Task: estimate the r2SCAN+SOC result for hexagonal MgTi₅ (space group P6̄m2, No. 187).
Answer: computed electronic band gap 0.00 eV

Q: What does HSE06 hybrid DFT give for CaO2 (space group Cmcm)?
A: The computed electronic band gap is 4.51 eV.

Task: estimate the optB88-vdW result for tetragonal MgFeGa (space group I4mm, No. 107) (remark: not the ground state).
Answer: computed electronic band gap 0.00 eV

Q: What does DFT (PBEsol) give for HfZrO4 (space group Pc) (+1% biaxial strain in the (001) plane)?
A: The computed electronic band gap is 3.85 eV.

Q: What does DFT (PBEsol) give for trigonal PbRuTeO₆ (space group P312, No. 149) (ε_biax = -1% in the (0001) plane)?
A: The computed electronic band gap is 0.00 eV.

Q: What does HSEsol give for tetragonal W₂TaMo₃ (space group P4mm, No. 99) (same cell size and shape as Ti₂TaMo₃)?
A: The computed electronic band gap is 0.00 eV.

Task: estimate the DFT (PBEsol) result for tetragonal Ta₃Nb₄ (space group I4/mmm, No. 139) (ε_biax = +0.75% in the (110) plane).
Answer: computed electronic band gap 0.00 eV

Task: estimate the HSE06 hybrid DFT result for orthorhombic PbClI (space group Pnma, No. 62).
Answer: computed electronic band gap 3.57 eV

Task: estimate the BEEF-vdW result for rhombohedral ordered AlP₀.₅Sb₀.₅ (space group R3̄m, No. 166).
Answer: computed electronic band gap 0.00 eV

Task: estimate the DFT-LDA result for rhombohedral CaZn₃SeTe₃ (space group R3m, No. 160) (ε_biax = -0.8% in the (0001) plane).
Answer: computed electronic band gap 1.37 eV

Q: What does r2SCAN meta-GGA give for trigonal SiGe₄C (space group P3m1, No. 156) ([11̄00] axis strained by +2.25%, remaining dimensions unchanged)?
A: The computed electronic band gap is 0.00 eV.

Q: What does DFT-LDA give for zinc-blende InP (space group F-43m)?
A: The computed electronic band gap is 0.51 eV.
When it is measured, the band gap is 1.34 eV (298 K).

Q: What does r2SCAN0 give for triclinic Au₄Sn₂Se₃STe₂ (space group P1, No. 1) (same cell size and shape as Ag₄Sn₂Se₃STe₂)?
A: The computed electronic band gap is 2.39 eV.

Q: What does HSE06 hybrid DFT give for trigonal HfMn₂S₆ (space group P3̄m1, No. 164)?
A: The computed electronic band gap is 0.16 eV.

Q: What does HSE12s give for LaCuSi3 (space group I4mm)?
A: The computed electronic band gap is 0.00 eV.

Q: What does HISS give for ScIn6GaN8 (space group P3m1)?
A: The computed electronic band gap is 1.84 eV.

Task: estimate the HSEsol+SOC result for orthorhombic PtCoGeSi (space group Pmn2₁, No. 31).
Answer: computed electronic band gap 0.00 eV

Q: What does r2SCAN meta-GGA give for t-LaVO₄ (P = 3 GPa)?
A: The computed electronic band gap is 3.45 eV.
In experiments on LaVO4 (monoclinic monazite, P21/c) at ambient pressure, the band gap is 3.5 eV (powder).

Q: What does r2SCAN+D4 give for CuSO4 (space group I-4)?
A: The computed electronic band gap is 1.33 eV.

Q: What does HSE06 hybrid DFT give for trigonal ordered Sn₀.₆Ge₀.₄S₂ (space group P3̄m1, No. 164) ((0001) in-plane biaxial strain of -2.4%, no out-of-plane cell relaxation)?
A: The computed electronic band gap is 1.41 eV.

Task: estimate the HSE06 hybrid DFT result for orthorhombic Sr₂InSi (space group Amm2, No. 38).
Answer: computed electronic band gap 0.00 eV

Task: estimate the WC result for triclinic BaAu₂SiTe₃Se (space group P1, No. 1) ([100] axis strained by +1.6%, remaining dimensions unchanged).
Answer: computed electronic band gap 0.85 eV

Q: What does HSE06 hybrid DFT give for HfTaIn4 (space group P4/mmm) (+1% biaxial strain in the (001) plane)?
A: The computed electronic band gap is 0.00 eV.

Task: estimate the PBEsol+DMFT result for hexagonal RuPt (space group P6̄m2, No. 187).
Answer: computed electronic band gap 0.00 eV

Q: What does HSE06 hybrid DFT give for tetragonal Ta₂NbGa₂ (space group P4/mbm, No. 127)?
A: The computed electronic band gap is 0.00 eV.

Task: estimate the PBEsol+SOC result for trigonal MoVS₂Se₂ (space group P3m1, No. 156) (P = 3 GPa).
Answer: computed electronic band gap 0.00 eV

Task: estimate the TPSSh result for triclinic CuAgIn₂Se₂Te₂ (space group P1, No. 1) (strained +0.75% in shear between [010] and [100]).
Answer: computed electronic band gap 0.62 eV

Q: What does HSE06 hybrid DFT give for trigonal InAl₂PSb₂ (space group P3m1, No. 156)?
A: The computed electronic band gap is 0.32 eV.

Task: estimate the DD-r2SCANH result for tetragonal RbMgAgTe₂ (space group I4̄m2, No. 119) (+0.5% strain applied along the [001] axis).
Answer: computed electronic band gap 2.97 eV

Q: What does optB88-vdW give for WRhO4 (space group Cmmm)?
A: The computed electronic band gap is 0.00 eV.

Q: What does DFT (PBEsol) give for monoclinic HfZrGe₂O₈ (space group Cm, No. 8) (same cell size and shape as HfTiGe₂O₈)?
A: The computed electronic band gap is 4.00 eV.

Q: What does r2SCAN meta-GGA give for ceria (CeO2) (space group Fm-3m) (+0.8% uniaxial strain along [110])?
A: The computed electronic band gap is 2.14 eV.
In the lab, unstrained CeO2 (fluorite, Fm-3m) shows a band gap of 3.23 eV (diffuse reflectance).